Simulation summary

Crystal & Space group & Theory & Volume [Å³/atom] & measured \\
\hline
Ti2NaO4 & No. 227 & GFN1-xTB (tight binding) & 9.1 & Ti2NaO4 (Pnma): volume = 10.51 Å³/atom (diffraction) \\